First-principles data

Zr6InC (R-3, no. 148) was studied in MGGAC, where its mean density of states in a window of roughly ±0.2 eV centred on EF equals 0.801 states/eV per atom.
Within mBEEF, Ta6Nb6PdPt3 (R3) is found to have a mean density of states in a window of roughly ±0.4 eV centred on EF of 0.996 states/eV per atom.
An Au dopant on a Rh site (8-fold site) in Rh3NiZn4 (P4/mmm, no. 123) (1-in-12 replacement) was studied in DFT (PBEsol), where its substitution energy equals -0.2 eV.
The (11-20) face of yttrium fluoroselenide (P6_3/mmc, no. 194) (9.9 Å thick film) was studied in r2SCAN meta-GGA, where its electron affinity (EA) equals 3.9 eV.
Within DFT (PBEsol), RbAgO2 (Pmmm, no. 47) is found to have a bulk modulus of 48 GPa.
Within DFT (PBEsol), the (001) surface of CuZn2P2O8 (P-1) (18.4 Å film) is found to have a calculated Eg of 0.8 eV.
magnesium polonide (F-43m, no. 216) was studied in DFT (PBEsol), where its calculated Eg equals 1.1 eV.
S substituting for N (site 1 of 2) in Hf4SiN3 (P63/mmc) (1 in 18) was studied in optB88-vdW (remark: doubtful: the k-mesh, or the interpolation on it, may be too coarse), where its mean density of states in a window of roughly ±0.4 eV centred on EF equals 0.374 states/eV per atom.
Within HSE06 hybrid DFT, the (100) face of BaPd2GeAs (I4/mmm, no. 139) (6.6 Å thick film) is found to have a workfunction of 3.6 eV.
A Cd dopant on an Al site (6-fold site) in mullite-type Bi2Al4O9 (1-in-8 replacement) was studied in WC (remark: doubtful), where its net μ_spin per cell equals 0.500 Bohr magnetons and its max. atomic spin moment ms equals 0.085 Bohr magnetons.
CaNiO3 (I4/mcm, no. 140) was studied in DFT (PBEsol), where its total magnetic moment per atom equals 0.1 μB/atom.
Cs2CaZn2Se3S (Cm, no. 8) was studied in HSE06 hybrid DFT, where its formation energy per atom equals -1.3 eV/atom.
Within r2SCAN meta-GGA, a neutral Pt vacancy (site 2 of 5) in WRhPt14 (P4/mmm) (32-atom cell, from the pure elements) is found to have a ΔEf of 0.8 eV.
In3Ga3S2Te4 (Cm, no. 8) was studied in MS-PBEl, where its hole effective mass (harmonic mean over directions) equals 0.645 mₑ.
Within EAM (force field), TiCoAl2 (R-3m, no. 166) is found to have a mean atomic volume of 16 Å3/atom.
Within optB88-vdW, Mn2Co3NiAu2N (Fmm2, no. 42) is found to have a mean density of states in a window of roughly ±0.4 eV centred on EF of 0.829 states/eV per atom, a spin polarization near EF of -21.23 % and a max. atomic spin moment ms of 2.907 Bohr magnetons.
Hf2Pd2Cu2InGa (P-4m2) was studied in DFT (PBEsol), where its mean density of states in a window of roughly ±0.4 eV centred on EF equals 0.382 states/eV per atom.
Within HSE06 hybrid DFT, a Sc dopant on a Ba site in tetragonal barium peroxide (I4/mmm, no. 139) (with 12.5% scandium) is found to have a calculated largest gap near EF of 2.767 eV, a calculated ε(lowest unoccupied) − ε(highest occupied) of 2.767 eV, a net μ_spin per cell of 1 Bohr magnetons and a max. atomic spin moment ms of 0.696 Bohr magnetons.
copper germanide (I4/mmm, no. 139) was studied in HSE06 hybrid DFT (remark: doubtful: it includes the strain energy of another functional's geometry), where its formation energy per atom equals 0.0 eV/atom.
lutetium pyrogermanate (C2/m, no. 12) was studied in SevenNet-0 (machine-learned potential), where its mean atomic volume equals 14 Å3/atom. In the lab, Lu2Ge2O7 (P41212) shows a volume of 12.57 Å³/atom (diffraction).
Sc4HfN4 (R-3m) was studied in r2SCAN meta-GGA, where its formation energy per atom equals -1.9 eV/atom.
The (10-10) surface of Ti6BP2 (P-62m) (11.3 Å film) was studied in PET-OMat-S (machine-learned potential), where its γ_surf equals 2.0 J/m².
A vanadium dopant on a Cr site in CrIr3 (Pm-3m, no. 221) (1-in-8 replacement) was studied in mTASK, where its mean density of states in a window of roughly ±0.4 eV centred on EF equals 0.689 states/eV per atom, its spin polarization near EF equals 28.63 %, its net μ_spin per cell equals 11.68 Bohr magnetons and its max. atomic spin moment ms equals 3.098 Bohr magnetons.
Within HSE06 hybrid DFT, a (100)-oriented film of TlInSe (approximately 11 Å thick, indexed in the ordered unit cell, with Cs on the outermost Tl sites) is found to have a calculated minimum direct band gap of 0.706 eV.